Formula & Space group & Case & Theory & Remark & Result & measured \\
\hline
WTaSTe3 & Pm, #6 & - & WC & - & mean atomic volume 24 Å^3/atom & - \\
Co2B & I4/mcm, #140 & (101) face, 7.9 Å thin film & PBEsol & - & surface energy γ 3.1 J/m^2 & - \\
HfSnS4 & P3m1, #156 & Se_S (site 2 of 4), 1 in every 16 substituted & r2SCAN+rVV10 & doubtful: it includes the strain energy of another functional's geometry & energy of substitution 0.3 eV & - \\
Si4CGe3 & Amm2, #38 & neutral C_Si (next to 4 Ge), 32 atoms/cell & PBEsol & - & average outward displacement of the defect's nearest neighbors -0.293 angstrom; greatest distance moved by any host atom 0.305 angstrom & - \\
bcc Au & - & - & PBE & - & a-axis lattice constant 3.298 angstrom; ρ_calc 18.23 g cm⁻³; nearest-neighbor distance averaged over all atoms 2.857 angstrom; minimum interatomic distance 2.857 angstrom & Au (fc cubic, Fm-3m): density 19.3 g/cm³ (293 K) \\
Ga2AlP2As & P3m1, #156 & neutral Al_i, vs. pure elements, 24 atoms/cell & LAK & doubtful: it includes the strain energy of another functional's geometry & energy of formation 5.3 eV & - \\
MgHgZnTe3 & P3m1 & - & PBEsol & - & Debye temperature (elastic) 168.5 K & - \\
orthorhombic ZnGeN2 & - & (100) face, 13.8 Å thin film & PBE & - & E_vac − E_VBM 5.4 eV & - \\
La2FeAlO6 & R-3, #148 & neutral V_Al, 40 atoms/cell & PBEsol & not the ground state & calculated highest occupied to lowest unoccupied eigenvalue gap 0.455 eV & - \\
BaS2 & Cmmm, #65 & (100) face, 6.5 Å thin film & PBE & - & calculated VBM–CBM gap 0.0 eV & BaS2 (C2/c): optical gap 2.7 eV (give or take 0.1, taken as an indirect gap, at room temperature, from a Tauc plot of transmittance, on a polycrystalline film) \\
ScZnAlO4 & R3m, #160 & In_Zn, -3% biaxial strain in the (0001) plane (indexed on the ordered cell), 1 in 4 & HSE03 & doubtful & total spin moment per cell 0.500 μB; highest spin magnetic moment among all atomic sites 0.049 μB & - \\
VPtNi & Imm2 & - & PBE & - & a-axis lattice constant 2.687 angstrom; cell parameter along the b axis 3.654 angstrom; unit cell dimension c 8.022 angstrom; ρ_calc 12.85 g cm⁻³; nearest-neighbor distance averaged over all atoms 2.604 angstrom; minimum interatomic distance 2.592 angstrom & - \\
MAX-phase Ta2GaC & - & N_C, 1 in every 8 substituted & PBE & - & density of states N(E) averaged over approximately EF ± 0.4 eV 0.361 states/eV per atom & - \\
NiN2O6 & Pa-3 & neutral N vacancy, 36-atom cell, from the pure elements & PBE & - & energy of formation 2.5 eV & - \\
TaNbN & P4/nmm & neutral N interstitial, 24-atom cell & r2SCAN+SOC & - & density of states N(E) averaged over approximately EF ± 0.4 eV 0.437 states/eV per atom & - \\
Al2InGaN3As & Amm2, #38 & - & PBEsol & - & a-axis lattice constant 3.368 angstrom; cell parameter along the b axis 7.053 angstrom; unit cell dimension c 9.704 angstrom; ρ_calc 5.121 g cm⁻³; nearest-neighbor distance averaged over all atoms 2.010 angstrom; average distance from In to its 3 nearest neighbors 2.234 angstrom & - \\
BaSrCl4 & P4/mmm, #123 & - & HSE06@PBE & - & calculated minimum direct band gap 6.514 eV & - \\
InI & Cmcm, #63 & - & PBEsol & - & calculated VBM–CBM gap 0.8 eV & - \\
PbSnO2 & P4mm & sheet, 1 layer & HSE06 & doubtful & E_vac − E_CBM 3.0 eV & - \\
AuAg3 & P63/mmc, #194 & - & PET-MAD-S 1.6 (machine-learned potential) & - & heat of formation 0.0 eV/atom & - \\
corundum (Al2O3) & - & (10-11) face, 6.0 Å thin film & PBE & - & E_vac − E_VBM 8.1 eV & - \\
WMoS2Te2 & Pm & - & LDA & doubtful: it includes the strain energy of another functional's geometry & heat of formation -0.6 eV/atom & - \\
Cs2BrCl & Fm-3m & - & PBE+D3(BJ) & - & me* 0.33 m0 & - \\
α-Si3N4 & - & S_N (site 1 of 4), 1 in every 16 substituted & LDA & doubtful: it includes the strain energy of another functional's geometry & energy of substitution 5.8 eV & - \\
epsilon-TiO & - & - & LDA & - & heat of formation -3.0 eV/atom & TiO (phase not stated): formation enthalpy -518.7 kJ/mol (298 K) \\
CuSn4 & Ccce, #68 & (110) face, 8.3 Å thin film & PBEsol & - & nearest-neighbor distance averaged over all atoms 2.653 angstrom; slab thickness d between the centres of the outermost atoms 7.118 angstrom; minimum interatomic distance 2.627 angstrom & - \\
Ta2O5 & Cmmm & (010) surface, 6.5 Å film & SCAN & - & calculated VBM–CBM gap 2.3 eV & bulk Ta2O5 (phase not stated): band gap 4.0 eV \\
Cd4ZnTe5 & Cm, #8 & Br_Te (site 5 of 5), 1 in every 15 substituted & PBEsol & - & energy of substitution 0.3 eV & - \\
CoCuFe4O8 & F-43m, #216 & - & PBE & - & density of states N(E) averaged over approximately EF ± 0.4 eV 0.749 states/eV per atom; spin polarization P close to the Fermi level -86.65 %; highest spin magnetic moment among all atomic sites 2.219 μB & - \\
Ga3Al2Sb5 & I-4m2, #119 & (100) face, 8.8 Å thin film & PBE & - & E_vac − E_VBM 4.7 eV & - \\
Te2Se & P1, #1 & - & PBE & - & a-axis lattice constant 4.468 angstrom; cell parameter along the b axis 4.471 angstrom; unit cell dimension c 5.645 angstrom & - \\
YCl & R-3m, #166 & atomically thin sheet, number of layers: 1 & rev-vdW-DF2 & - & heat of formation -1.6 eV/atom & - \\